{"compound": "BaAg2TiF8 (barium silver titanium fluoride)", "space_group": "P2/m", "system": "external pressure of 8 GPa", "method": "r2SCAN", "lattice parameter along the a axis [Å]": 4.323, "unit-cell parameter b [Å]": 7.587, "c [Å]": 5.106, "mass per unit volume [g cm⁻³]": 5.670, "average nearest-neighbor distance [Å]": 2.059, "shortest Ba–neighbor distance in the first coordination shell [Å]": 2.510}
{"compound": "BaRh2B2 (barium rhodium boride)", "space_group": "I4/mmm", "method": "r2SCAN", "lattice parameter along the a axis [Å]": 3.911, "c [Å]": 11.43, "mass per unit volume [g cm⁻³]": 6.926, "average nearest-neighbor distance [Å]": 2.373, "lab value": "a = 3.915 Å"}
{"compound": "La3YS6 (lanthanum yttrium sulfide)", "space_group": "P3m1", "system": "biaxial ε_∥ = -1.5%, (11-20) plane", "method": "r2SCAN", "lattice parameter along the a axis [Å]": 4.555, "c [Å]": 14.10, "mass per unit volume [g cm⁻³]": 4.504, "average nearest-neighbor distance [Å]": 2.816, "shortest S–neighbor distance in the first coordination shell [Å]": 2.704, "maximum first-shell bond length around sulfur [Å]": 3.700}
{"compound": "BeZnS2 (beryllium zinc sulfide)", "space_group": "R3m", "system": "biaxial ε_∥ = +0.8%, (0001) plane", "method": "r2SCAN", "lattice parameter along the a axis [Å]": 3.659, "c [Å]": 17.80, "mass per unit volume [g cm⁻³]": 3.344, "average nearest-neighbor distance [Å]": 2.169, "shortest Zn–neighbor distance in the first coordination shell [Å]": 2.289, "maximum first-shell bond length around zinc [Å]": 2.319}
{"compound": "CoSb3 skutterudite", "system": "external pressure of 1 GPa", "method": "r2SCAN", "lattice parameter along the a axis [Å]": 9.024, "mass per unit volume [g cm⁻³]": 7.668, "average nearest-neighbor distance [Å]": 2.519, "shortest Sb–neighbor distance in the first coordination shell [Å]": 2.519, "maximum first-shell bond length around antimony [Å]": 2.519, "volume strain ε_V [%]": -1.044, "lab value": "CoSb3 (skutterudite, Im-3) at ambient pressure: a = 9.035 Å (298 K), density 7.64 g/cm³ (298 K, X-ray density)"}
{"compound": "Zr3N4 (zirconium nitride)", "space_group": "R-3m", "system": "biaxial ε_∥ = -1.6%, (0001) plane", "method": "r2SCAN", "lattice parameter along the a axis [Å]": 3.380, "c [Å]": 25.74, "mass per unit volume [g cm⁻³]": 6.450, "average nearest-neighbor distance [Å]": 2.132, "shortest Zr–neighbor distance in the first coordination shell [Å]": 2.030, "maximum first-shell bond length around zirconium [Å]": 2.322, "lab value": "unstrained Zr3N4 (cubic (c-Zr3N4), I-43d): density 7.15 g/cm³"}
{"compound": "Hg2Br3I", "space_group": "Pmm2", "method": "r2SCAN+D3(BJ)", "lattice parameter along the a axis [Å]": 4.231, "unit-cell parameter b [Å]": 4.315, "c [Å]": 11.45, "mass per unit volume [g cm⁻³]": 6.098, "average nearest-neighbor distance [Å]": 2.680, "Br–neighbour distance averaged over the 2 closest atoms [Å]": 2.658}
{"compound": "Ca3LaFe4C4 (calcium lanthanum iron carbide)", "space_group": "I4mm", "method": "PBEsol", "lattice parameter along the a axis [Å]": 4.848, "c [Å]": 16.19, "mass per unit volume [g cm⁻³]": 4.632, "average nearest-neighbor distance [Å]": 2.222}
{"compound": "L12 GaNi3", "method": "r2SCAN", "lattice parameter along the a axis [Å]": 3.539, "mass per unit volume [g cm⁻³]": 9.209, "average nearest-neighbor distance [Å]": 2.502, "Ga–neighbour distance averaged over the 12 closest atoms [Å]": 2.502, "lab value": "a = 3.576 Å (Cu3Au type)"}
{"compound": "HfNiAs (hafnium nickel arsenide)", "space_group": "P6_3/mmc", "method": "PBEsol", "lattice parameter along the a axis [Å]": 3.854, "c [Å]": 7.146, "mass per unit volume [g cm⁻³]": 11.28, "average nearest-neighbor distance [Å]": 2.435}
{"compound": "Ti-Co-Ir-Al compound Ti3CoIr2Al6", "space_group": "Cmmm", "method": "r2SCAN", "lattice parameter along the a axis [Å]": 4.072, "unit-cell parameter b [Å]": 12.21, "c [Å]": 6.993, "mass per unit volume [g cm⁻³]": 7.152, "average nearest-neighbor distance [Å]": 2.590, "Ti–neighbour distance averaged over the 12 closest atoms [Å]": 2.852}
{"compound": "RhGeO4", "space_group": "Cmmm", "system": "+2% axial strain in the [010] direction", "method": "r2SCAN", "lattice parameter along the a axis [Å]": 6.321, "unit-cell parameter b [Å]": 6.452, "c [Å]": 2.966, "mass per unit volume [g cm⁻³]": 6.575, "average nearest-neighbor distance [Å]": 1.907, "shortest Rh–neighbor distance in the first coordination shell [Å]": 1.956}
{"compound": "Li2InAlSeS3", "space_group": "P1", "method": "HSE06", "lattice parameter along the a axis [Å]": 5.681, "unit-cell parameter b [Å]": 5.738, "c [Å]": 6.727, "mass per unit volume [g cm⁻³]": 3.112, "average nearest-neighbor distance [Å]": 2.349, "shortest Li–neighbor distance in the first coordination shell [Å]": 2.428}
{"compound": "LiHg2AlSe4 (lithium mercury aluminum selenide)", "space_group": "I-4", "method": "r2SCAN", "lattice parameter along the a axis [Å]": 5.906, "c [Å]": 11.91, "mass per unit volume [g cm⁻³]": 6.003, "average nearest-neighbor distance [Å]": 2.485, "shortest Se–neighbor distance in the first coordination shell [Å]": 2.400, "maximum first-shell bond length around selenium [Å]": 2.688}
{"compound": "wolframite TaInO4", "space_group": "P2/c", "system": "biaxial ε_∥ = -1%, (001) plane", "method": "HSE06", "lattice parameter along the a axis [Å]": 4.788, "unit-cell parameter b [Å]": 5.740, "c [Å]": 5.210, "mass per unit volume [g cm⁻³]": 8.346, "average nearest-neighbor distance [Å]": 1.956, "shortest In–neighbor distance in the first coordination shell [Å]": 2.118, "lab value": "TaInO4 (wolframite, P2/c): a = 4.826, b = 5.775, c = 5.155 Å (powder XRD, on the paper's own axes)"}
{"compound": "HfZrB4", "space_group": "Pmmm", "method": "r2SCAN", "lattice parameter along the a axis [Å]": 3.150, "unit-cell parameter b [Å]": 3.515, "c [Å]": 5.459, "mass per unit volume [g cm⁻³]": 8.599, "average nearest-neighbor distance [Å]": 2.050}
{"compound": "LiBaSb (lithium barium antimonide)", "space_group": "P4/nmm", "method": "r2SCAN", "lattice parameter along the a axis [Å]": 4.968, "c [Å]": 7.593, "mass per unit volume [g cm⁻³]": 4.715, "average nearest-neighbor distance [Å]": 3.110}
{"compound": "monoclinic TaBiBa2O6", "system": "biaxial ε_∥ = +1%, (100) plane", "method": "r2SCAN", "lattice parameter along the a axis [Å]": 10.47, "unit-cell parameter b [Å]": 6.106, "c [Å]": 6.171, "mass per unit volume [g cm⁻³]": 7.901, "average nearest-neighbor distance [Å]": 2.176, "shortest Bi–neighbor distance in the first coordination shell [Å]": 2.329}
{"compound": "θ-Al2O3", "space_group": "C2/m", "system": "biaxial ε_∥ = -2%, (001) plane", "method": "r2SCAN", "lattice parameter along the a axis [Å]": 11.57, "unit-cell parameter b [Å]": 2.851, "c [Å]": 5.681, "mass per unit volume [g cm⁻³]": 3.723, "average nearest-neighbor distance [Å]": 1.773, "shortest Al–neighbor distance in the first coordination shell [Å]": 1.739, "lab value": "Al2O3 (C2/m): a = 11.854, b = 2.904, c = 5.622 Å (neutron powder diffraction, on the paper's own axes); unstrained Al2O3 (θ, C2/m): density 3600 kg/m³ (approximate value)"}
{"compound": "NaSrLaBr6", "space_group": "P3", "method": "r2SCAN", "lattice parameter along the a axis [Å]": 8.070, "c [Å]": 4.693, "mass per unit volume [g cm⁻³]": 4.573, "average nearest-neighbor distance [Å]": 3.080}
{"compound": "9R-RuBaO3", "system": "+1.6% axial strain in the [0001] direction", "method": "r2SCAN", "lattice parameter along the a axis [Å]": 5.727, "c [Å]": 21.90, "mass per unit volume [g cm⁻³]": 6.880, "average nearest-neighbor distance [Å]": 2.167, "shortest Ru–neighbor distance in the first coordination shell [Å]": 1.987, "maximum first-shell bond length around ruthenium [Å]": 2.006, "lab value": "unstrained RuBaO3 (9R, R-3m): a = 5.747, c = 21.602 Å"}
{"compound": "Al2NP", "space_group": "Pmc2_1", "method": "r2SCAN", "lattice parameter along the a axis [Å]": 3.467, "unit-cell parameter b [Å]": 6.041, "c [Å]": 5.618, "mass per unit volume [g cm⁻³]": 2.793, "average nearest-neighbor distance [Å]": 2.025, "shortest N–neighbor distance in the first coordination shell [Å]": 1.910}
{"compound": "hafnon (HfSiO4)", "system": "+1% axial strain in the [001] direction", "method": "HSE06", "lattice parameter along the a axis [Å]": 6.571, "c [Å]": 6.019, "mass per unit volume [g cm⁻³]": 6.915, "average nearest-neighbor distance [Å]": 1.707, "shortest Si–neighbor distance in the first coordination shell [Å]": 1.625, "maximum first-shell bond length around silicon [Å]": 1.625, "lab value": "unstrained HfSiO4 (hafnon (zircon type), I41/amd): a = 6.572, c = 5.963 Å (synthetic); unstrained HfSiO4 (hafnon, zircon type, I41/amd): density 7 g/cm³"}
{"compound": "Ge2Si3", "space_group": "Cm", "method": "r2SCAN", "lattice parameter along the a axis [Å]": 12.96, "unit-cell parameter b [Å]": 3.910, "c [Å]": 9.572, "mass per unit volume [g cm⁻³]": 3.611, "average nearest-neighbor distance [Å]": 2.374, "lattice angle β of the conventional cell [°]": 119.5}
{"compound": "In5N4P", "space_group": "R3m", "method": "r2SCAN", "lattice parameter along the a axis [Å]": 3.635, "c [Å]": 45.47, "mass per unit volume [g cm⁻³]": 6.330, "average nearest-neighbor distance [Å]": 2.197, "shortest P–neighbor distance in the first coordination shell [Å]": 2.448, "maximum first-shell bond length around phosphorus [Å]": 2.567}
{"compound": "Hf2Pb", "space_group": "I4/mcm", "method": "r2SCAN", "lattice parameter along the a axis [Å]": 6.923, "c [Å]": 5.760, "mass per unit volume [g cm⁻³]": 13.57, "average nearest-neighbor distance [Å]": 2.889, "Pb–neighbour distance averaged over the 10 closest atoms [Å]": 2.985}
{"compound": "Nb-Co compound NbCo", "space_group": "P4/mmm", "method": "r2SCAN", "lattice parameter along the a axis [Å]": 2.770, "c [Å]": 3.606, "mass per unit volume [g cm⁻³]": 9.109, "average nearest-neighbor distance [Å]": 2.663, "Co–neighbour distance averaged over the 12 closest atoms [Å]": 2.698}
{"compound": "V-Mn-Al compound VMn2Al", "space_group": "I4/mmm", "method": "r2SCAN", "remark": "doubtful", "lattice parameter along the a axis [Å]": 4.283, "c [Å]": 6.053, "mass per unit volume [g cm⁻³]": 5.618, "average nearest-neighbor distance [Å]": 2.622, "Al–neighbour distance averaged over the 8 closest atoms [Å]": 2.622}
{"compound": "In3NAsSb", "space_group": "P3m1", "system": "+0.5% axial strain in the [1-100] direction", "method": "r2SCAN", "lattice parameter along the a axis [Å]": 4.143, "c [Å]": 10.48, "mass per unit volume [g cm⁻³]": 5.943, "average nearest-neighbor distance [Å]": 2.445, "shortest In–neighbor distance in the first coordination shell [Å]": 2.162, "maximum first-shell bond length around indium [Å]": 2.741}
{"compound": "Ga5P4Sb", "space_group": "Imm2", "system": "+1% biaxial strain in the (100) plane", "method": "HSE06", "lattice parameter along the a axis [Å]": 3.935, "unit-cell parameter b [Å]": 20.00, "c [Å]": 5.647, "mass per unit volume [g cm⁻³]": 4.442, "average nearest-neighbor distance [Å]": 2.407, "shortest Sb–neighbor distance in the first coordination shell [Å]": 2.574}
{"compound": "Al3Ga2N3P2", "space_group": "R3m", "method": "r2SCAN", "lattice parameter along the a axis [Å]": 3.399, "c [Å]": 42.60, "mass per unit volume [g cm⁻³]": 3.790, "average nearest-neighbor distance [Å]": 2.002, "shortest P–neighbor distance in the first coordination shell [Å]": 2.227, "maximum first-shell bond length around phosphorus [Å]": 2.348}
{"compound": "HfW2Si2C5", "space_group": "P3m1", "method": "r2SCAN", "lattice parameter along the a axis [Å]": 3.196, "c [Å]": 14.07, "mass per unit volume [g cm⁻³]": 8.838, "average nearest-neighbor distance [Å]": 1.960}